Computed values

## Eu6In2HCl [Fm-3m]
r2SCAN results
density: 6.63 g/cm³
energy above competing phases: 104 meV/atom
cohesive energy: 2.85 eV/atom
states at Fermi level: 0.52 per eV per atom

## Fe6Al2C [Fm-3m]
r2SCAN results
volume: 11.5 Å³ per atom

## ScTe [Fm-3m]
r2SCAN+rVV10 results
net magnetic moment: 0.00 μB per atom

## TaCoGe [#216]
PBE results
net magnetic moment: 0.00 μB per atom

## lanthanum aluminum germanide (LaAlGe) [#109]
PBEsol results
calculated band gap: 0.00 eV
lab value: band gap 0 eV (a metal, no gap)

## NiBr4 [#164]
r2SCAN+rVV10 results
volume: 26.6 Å³ per atom

## BaSrMo2O8 [#164]
HSE06 results
net magnetic moment: 0.00 μB per atom

## Cr3Ga [Pm-3n]
r2SCAN results
density: 6.53 g/cm³
cohesive energy: 3.33 eV/atom
states at Fermi level: 0.41 per eV per atom